Calculated properties

* MgHF in Pmn21: B1WC strong optical absorption onset E$_{onset}$ at 10 μm⁻¹ 6.745 eV, reflectivity at 589 nm 4.814 %, n(589 nm) 1.562, absorption index k at 589 nm 0.000, n(193 nm) 1.989, absorption index k at 193 nm 0.011
* ZrNaPO$_{5}$ in #15: r²SCAN strong optical absorption onset E$_{onset}$ at 10 μm⁻¹ 5.181 eV, reflectivity at 589 nm 8.350 %, n(589 nm) 1.813, absorption index k at 589 nm 0.000, n(193 nm) 1.636
* MnCdS2 in P-4m2: HSE06 (remark: not the ground state) strong optical absorption onset E$_{onset}$ at 10 μm⁻¹ 3.639 eV, reflectivity at 589 nm 20.56 %, n(589 nm) 2.659, absorption index k at 589 nm 0.005, n(193 nm) 2.233, absorption index k at 193 nm 1.472
* AgSbS$_{2}$ in #62: M06-SX strong optical absorption onset E$_{onset}$ at 10 μm⁻¹ 2.715 eV, reflectivity at 589 nm 29.79 %, n(589 nm) 3.403, absorption index k at 589 nm 0.000, n(193 nm) 1.935, absorption index k at 193 nm 1.742
* HfLaSbO$_{6}$ in #149, +0.5% biaxial strain in the (11-20) plane: HSE06 strong optical absorption onset E$_{onset}$ at 10 μm⁻¹ 6.087 eV, reflectivity at 589 nm 9.091 %, n(589 nm) 1.863, absorption index k at 589 nm 0.000, n(193 nm) 2.363, absorption index k at 193 nm 0.280
* AgAlKFrCl$_{6}$ in #216: TM strong optical absorption onset E$_{onset}$ at 10 μm⁻¹ 5.038 eV, reflectivity at 589 nm 10.22 %, n(589 nm) 1.940, absorption index k at 589 nm 0.000, n(193 nm) 2.142, absorption index k at 193 nm 0.513
* Zn$_{5}$MgSe$_{6}$ in #155: r²SCAN strong optical absorption onset E$_{onset}$ at 10 μm⁻¹ 2.922 eV, reflectivity at 589 nm 22.66 %, n(589 nm) 2.813, absorption index k at 589 nm 0.095, n(193 nm) 1.882, absorption index k at 193 nm 1.825
* RuCrP in #62, at 7.5 GPa: rSCAN strong optical absorption onset E$_{onset}$ at 10 μm⁻¹ 0.985 eV, reflectivity at 589 nm 55.31 %, n(589 nm) 4.920, absorption index k at 589 nm 2.998, n(193 nm) 1.905, absorption index k at 193 nm 2.010
* stannite ZnCu$_{2}$GeS$_{4}$, +1.5% shear strain between [001] and [100]: r²SCAN strong optical absorption onset E$_{onset}$ at 10 μm⁻¹ 1.855 eV, reflectivity at 589 nm 26.41 %, n(589 nm) 2.972, absorption index k at 589 nm 0.615, n(193 nm) 2.429, absorption index k at 193 nm 1.554 [experimental value: unstrained ZnCu2GeS4 (I-4): refractive index 2.65 (at 886 nm, variable-angle spectroscopic ellipsometry)]
* Al$_{2}$SeSCl$_{2}$ in #6, +2.4% uniaxial strain along [010], other dimensions held: HSE06+D3 strong optical absorption onset E$_{onset}$ at 10 μm⁻¹ 5.303 eV, reflectivity at 589 nm 10.50 %, n(589 nm) 1.959, absorption index k at 589 nm 0.000, n(193 nm) 2.811, absorption index k at 193 nm 0.569
* NiKO$_{6}$I in #149, +2.4% uniaxial strain along [0001], other dimensions held: r²SCAN strong optical absorption onset E$_{onset}$ at 10 μm⁻¹ 1.927 eV, reflectivity at 589 nm 30.48 %, n(589 nm) 3.083, absorption index k at 589 nm 1.033, n(193 nm) 1.226, absorption index k at 193 nm 0.617
* Ga$_{2}$MgGeO$_{6}$ in #146: HSE06 strong optical absorption onset E$_{onset}$ at 10 μm⁻¹ 5.932 eV, reflectivity at 589 nm 8.925 %, n(589 nm) 1.852, absorption index k at 589 nm 0.000, n(193 nm) 2.130, absorption index k at 193 nm 0.218
* YLaK$_{2}$O$_{4}$ in #10: r²SCAN strong optical absorption onset E$_{onset}$ at 10 μm⁻¹ 4.856 eV, reflectivity at 589 nm 9.898 %, n(589 nm) 1.918, absorption index k at 589 nm 0.000, n(193 nm) 2.279, absorption index k at 193 nm 0.662
* Pb5ZnS3Te3 in P3m1, on the lattice of Pb5CdS3Te3: PBEsol strong optical absorption onset E$_{onset}$ at 10 μm⁻¹ 1.212 eV, reflectivity at 589 nm 59.44 %, n(589 nm) 5.863, absorption index k at 589 nm 3.274, n(193 nm) 1.169, absorption index k at 193 nm 1.849
* HfPtS3Te in P3m1, +3% uniaxial strain along [0001]: HSE06 strong optical absorption onset E$_{onset}$ at 10 μm⁻¹ 1.762 eV, reflectivity at 589 nm 40.38 %, n(589 nm) 3.705, absorption index k at 589 nm 1.649, n(193 nm) 2.521, absorption index k at 193 nm 1.919
* TaLu$_{2}$LaO$_{7}$ in #63: SCAN+rVV10 strong optical absorption onset E$_{onset}$ at 10 μm⁻¹ 4.690 eV, reflectivity at 589 nm 13.88 %, n(589 nm) 2.188, absorption index k at 589 nm 0.000, n(193 nm) 2.481, absorption index k at 193 nm 0.911
* Rb3ScF6 in Fm-3m: MVS strong optical absorption onset E$_{onset}$ at 10 μm⁻¹ 8.337 eV, reflectivity at 589 nm 3.021 %, n(589 nm) 1.421, absorption index k at 589 nm 0.000, n(193 nm) 1.534, absorption index k at 193 nm 0.000
* TlLi$_{2}$AsS$_{4}$ in #121: r²SCAN strong optical absorption onset E$_{onset}$ at 10 μm⁻¹ 3.181 eV, reflectivity at 589 nm 21.55 %, n(589 nm) 2.729, absorption index k at 589 nm 0.096, n(193 nm) 2.307, absorption index k at 193 nm 1.927
* Sn$_{3}$HfO$_{8}$ in #89: PBEsol strong optical absorption onset E$_{onset}$ at 10 μm⁻¹ 3.419 eV, reflectivity at 589 nm 17.92 %, n(589 nm) 2.463, absorption index k at 589 nm 0.094, n(193 nm) 2.318, absorption index k at 193 nm 0.768
* Pb$_{3}$CdSSe$_{3}$ in #44, Imm2 order with 50% unlike pairs: HSE06 strong optical absorption onset E$_{onset}$ at 10 μm⁻¹ 1.984 eV, reflectivity at 589 nm 42.08 %, n(589 nm) 4.606, absorption index k at 589 nm 0.617, n(193 nm) 1.036, absorption index k at 193 nm 1.757
* SnInO$_{3}$ in #162, -2.4% biaxial strain in the (0001) plane: r²SCAN strong optical absorption onset E$_{onset}$ at 10 μm⁻¹ 3.239 eV, reflectivity at 589 nm 15.01 %, n(589 nm) 2.263, absorption index k at 589 nm 0.066, n(193 nm) 1.544, absorption index k at 193 nm 0.686
* Pb3Cl2Br4 in P-3m1: HSE12s strong optical absorption onset E$_{onset}$ at 10 μm⁻¹ 4.497 eV, reflectivity at 589 nm 14.35 %, n(589 nm) 2.220, absorption index k at 589 nm 0.000, n(193 nm) 2.420, absorption index k at 193 nm 2.417
* SrCaTe4 in P4/nbm: revTPSS strong optical absorption onset E$_{onset}$ at 10 μm⁻¹ 1.656 eV, reflectivity at 589 nm 32.34 %, n(589 nm) 3.422, absorption index k at 589 nm 0.823, n(193 nm) 1.390, absorption index k at 193 nm 1.923
* CdAs$_{2}$ in #98: r²SCAN+D3(BJ) strong optical absorption onset E$_{onset}$ at 10 μm⁻¹ 1.871 eV, reflectivity at 589 nm 43.33 %, n(589 nm) 4.691, absorption index k at 589 nm 0.849, n(193 nm) 1.272, absorption index k at 193 nm 2.263
* K2LiScBr6 in P4/mbm: M06 strong optical absorption onset E$_{onset}$ at 10 μm⁻¹ 4.717 eV, reflectivity at 589 nm 8.325 %, n(589 nm) 1.811, absorption index k at 589 nm 0.000, n(193 nm) 1.723, absorption index k at 193 nm 0.434
* VSc$_{2}$AsO$_{8}$ in #82: HSE06 strong optical absorption onset E$_{onset}$ at 10 μm⁻¹ 4.382 eV, reflectivity at 589 nm 14.19 %, n(589 nm) 2.209, absorption index k at 589 nm 0.000, n(193 nm) 2.497, absorption index k at 193 nm 0.698
* Li$_{2}$BaSiS$_{3}$Se in #1: PBEsol (remark: doubtful: it relaxed to a cell whose proportions differ from the given one's by over 8%) strong optical absorption onset E$_{onset}$ at 10 μm⁻¹ 3.757 eV, reflectivity at 589 nm 18.55 %, n(589 nm) 2.513, absorption index k at 589 nm 0.000, n(193 nm) 2.368, absorption index k at 193 nm 1.889
* LaF3 in P63/mmc: HSE06 strong optical absorption onset E$_{onset}$ at 10 μm⁻¹ 9.992 eV, reflectivity at 589 nm 5.536 %, n(589 nm) 1.615, absorption index k at 589 nm 0.000, n(193 nm) 1.713, absorption index k at 193 nm 0.000 [experimental value: LaF3 (P-3c1): refractive index 1.6 (approximate)]
* ZnCd$_{5}$SSe$_{5}$ in #156: HSE06 strong optical absorption onset E$_{onset}$ at 10 μm⁻¹ 3.122 eV, reflectivity at 589 nm 19.40 %, n(589 nm) 2.554, absorption index k at 589 nm 0.208, n(193 nm) 2.154, absorption index k at 193 nm 1.300
* ReRb$_{2}$Cl$_{6}$ in #225: PBEsol strong optical absorption onset E$_{onset}$ at 10 μm⁻¹ 2.857 eV, reflectivity at 589 nm 13.74 %, n(589 nm) 2.178, absorption index k at 589 nm 0.000, n(193 nm) 2.044, absorption index k at 193 nm 0.566
* chalcopyrite MgSiAs$_{2}$ in #122, +0.75% shear strain between [100] and [001]: r²SCAN strong optical absorption onset E$_{onset}$ at 10 μm⁻¹ 2.610 eV, reflectivity at 589 nm 31.26 %, n(589 nm) 3.537, absorption index k at 589 nm 0.009, n(193 nm) 1.619, absorption index k at 193 nm 2.450
* Cs2Cu2HfTe4 in C222: B1WC strong optical absorption onset E$_{onset}$ at 10 μm⁻¹ 2.831 eV, reflectivity at 589 nm 21.93 %, n(589 nm) 2.761, absorption index k at 589 nm 0.002, n(193 nm) 1.962, absorption index k at 193 nm 1.455